Simulation summary

formula & space group & case & method & remark & result & experiment \\
\hline
In$_2$AlAs$_3$ & Imm2 & - & DFT-PBEsol & doubtful: the gap is so narrow that the bands may be inverted & directionally averaged hole effective mass (harmonic mean) 0.062 m_0 & - \\
PdIr6Sn4 & P3m1 & - & PET-OMat-S (machine-learned potential) & - & E$_{form}$ 0.02 eV per atom & - \\
La$_4$GeSi$_3$ & Pmm2 & - & DFT-HSE06 & - & DOS within ~0.2 eV of E$_F$ 0.671 states/eV per atom & - \\
NaBa$_2$O$_6$I & Fm$\bar{3}$m & - & DFT-PBEsol & - & lattice parameter a 8.306 Å; crystal density 6.033 g cm⁻³; average distance from each atom to its closest neighbor 2.137 Å & a = 8.334 Å (time-of-flight neutron powder diffraction) \\
nickel disilicide & Pnnm & - & DFT-PBEsol & - & DOS within ~0.4 eV of E$_F$ 0.319 states/eV per atom & - \\
Au$_3$Ag$_6$Sn$_2$Bi & P3m1 & - & PET-OMat-S (machine-learned potential) & - & lowest zone-center optical phonon frequency (negative if imaginary) 13.47 cm^-1 & - \\
krypton & Fm$\bar{3}$m & pressurized to 4.5 GPa & r2SCAN+D4 & - & calculated band gap E$_g$ 8.49 eV & Kr (solid, Fm-3m) at ambient pressure: band gap 11.6 eV (single crystal) \\
BaTeP$_2$O$_8$ & C2/m & - & DFT-PBEsol & - & electron effective mass m* 1.39 m_0 & - \\
indium antimonide & Cmcm & pressurized to 1 GPa & DFT-PBEsol & - & volume 26.5 Å^3/atom & InSb (F-43m) at ambient pressure: volume 34.12 Å³/atom (diffraction) \\
Ag$_5$Sn$_2$ & P$\bar{1}$ & -1.6% equibiaxial strain in (010) & DFT-r2SCAN & - & DOS within ~0.2 eV of E$_F$ 0.310 states/eV per atom; strain energy E$_s$ 2.510 meV atom⁻¹; mean in-plane normal stress in the tension-positive convention -1.018 GPa & - \\
As$_4$S$_3$Te$_3$ & Cm & at the lattice parameters of Sb$_4$S$_3$Te$_3$ & rev-vdW-DF2 & doubtful: the gap is so narrow that the bands may be inverted & electron effective mass m* 0.23 m_0 & - \\
Cd6S2SeTe3 & Cm & +2% biaxial strain in the (001) plane & DFT-r2SCAN & - & calculated direct band gap 0.831 eV & - \\
Cs$_4$Hg$_2$AsSb & Amm2 & at the lattice parameters of Cs$_4$Au$_2$AsSb & DFT-r2SCAN & - & DOS within ~0.2 eV of E$_F$ 0.468 states/eV per atom & - \\
ScFeO$_3$ & P4mm & - & rev-vdW-DF2 & - & total magnetic moment per atom 0.00 μ_B/atom & - \\
carbon disulfide & P4$_2$/mnm & pressurized to 4 GPa & DFT (LDA) & - & elastic modulus C$_{11}$ 32.82 GPa; elastic modulus C$_{12}$ 35.87 GPa; elastic modulus C$_{13}$ 25.10 GPa; elastic modulus C$_{33}$ 45.99 GPa; elastic modulus C$_{44}$ 11.40 GPa & - \\
In$_3$Ga$_2$P$_2$As$_3$ & R3m & - & DFT-PBEsol & - & E$_{form}$ -0.22 eV per atom & - \\